DFT results

| crystal | symmetry | system | measured | functional | remark | max. atomic spin moment ms [μ_B] |
|---|---|---|---|---|---|---|
| Al5 Cu2 Rh5 Ti2 | #99 | - | - | PBEsol | doubtful | 0.113 |
| Cd1 Cr2 S4 | #141 | - | Cd1 Cr2 S4 (normal cubic spinel, Fd-3m): ordered moment = 3 μB (single crystal, for Cr, 2 K, SQUID magnetometry) | LDA | - | 3.252 |
| Bi2 Eu1 In2 | #164 | - | - | r²SCAN | - | 6.964 |
| O4 Si1 W1 | #119 | antimony-on-tungsten substitution (Sb_W), 1/4 substitution | - | PBE | doubtful | 0.287 |
| D03 Fe3Co | Fm-3m | (110) surface, 6.0 Å film | - | PBE | - | 2.738 |
| Ba2LaRuO6 | R-3 | - | Ba2LaRuO6 (P-1): ordered moment = 1.96 μB (powder, for Ru, neutron diffraction) | PBE | - | 1.992 |
| Br1 Cr1 S1 | #59 | two-dimensional (2D) nanosheet, 1-layer | - | MS2 | - | 2.930 |
| Ba1 F4 Fe1 | #36 | - | ordered moment = 4.1 μB (for Fe, 4.2 K) | PBE | - | 3.338 |
| tetragonal Sr₂NiWO₆ | - | - | ordered moment = 1.9 μB (tetragonal B-site ordered double perovskite, for Ni, 1.5 K, neutron powder diffraction) | PBEsol | doubtful | 1.565 |
| wolframite-type MnMoO₄ | #13 | - | - | r²SCAN | not the ground state | 4.297 |
| Cr1 Ge1 Te3 | - | two-dimensional (2D) nanosheet | - | SCAN | - | 3.085 |
| CuCrS2 | R3m | (11-20) surface, 6.9 Å film | - | PBEsol | - | 2.864 |
| Li2 Mn1 N2 | #164 | - | - | PBEsol | - | 2.493 |
| Hg1 Mn1 Se1 Te1(112̄0) surface | #156 | 4.4 Å thick | - | HSE06 | not the ground state | 4.485 |
| alpha-Mn₃O₄ | - | - | ordered moment = 3.17 μB (hausmannite, for Mn, 29 K, octahedral B' site) | r²SCAN | not the ground state | 4.427 |
| Li2VAlO4 | Pmmn | - | - | r²SCAN+D3(BJ) | - | 1.448 |
| As2 Cu1 Gd1(100) surface | #129 | 3.9 Å thick | - | PBE | - | 6.854 |
| SnGeS4 | I41/a | Sb substituting for Ge, 1 in 10 | - | r²SCAN | - | 0.142 |
| Co4Ni3PtB4 | Amm2 | - | - | PBE | - | 0.975 |
| Gd1 Na1 S1 Se1(112̄0) surface | #160 | 8.1 Å thick | - | PBEsol | - | 6.781 |
| rutile VO2 | P42/mnm | (001) surface, 4.3 Å film | - | r²SCAN | - | 0.733 |
| H4Pb2CuO4Cl2 | P4mm | - | - | PBE+U | - | 0.703 |
| Ni2Cu3 | R-3m | - | - | r²SCAN | doubtful | 0.368 |
| Br3 Fe1 | #148 | - | ordered moment = 4.9 μB (single crystal, for Fe, 4.8 K, single-crystal neutron diffraction) | rev-vdW-DF2 | - | 3.725 |